Mn2Fe3Co8Si3 [Pm-3m] by r²SCAN → maximum local magnetic moment 3.36 Bohr magnetons, Js 1.71 T, abs((N_↑ − N_↓)/(N_↑ + N_↓)) at EF 100 %, ferromagnetic stabilization energy relative to the lowest competing magnetic order 116 meV per magnetic atom
U3Sb4Te2 [Immm] by PBE → maximum local magnetic moment 2.07 Bohr magnetons, Js 0.08 T, abs((N_↑ − N_↓)/(N_↑ + N_↓)) at EF 68 %, ferromagnetic stabilization energy relative to the lowest competing magnetic order -25 meV per magnetic atom
OsF4 [Fdd2] by r²SCAN → maximum local magnetic moment 0.92 Bohr magnetons, Js 0.35 T, ferromagnetic stabilization energy relative to the lowest competing magnetic order 1 meV per magnetic atom
CaMn2Sb2 [P-3m1] by r2SCAN+rVV10 → maximum local magnetic moment 4.22 Bohr magnetons, Js 0.00 T [expt.: ordered moment 3.38 μB (for Mn, by neutron diffraction, on a powder, where another study found 2.8 μB)]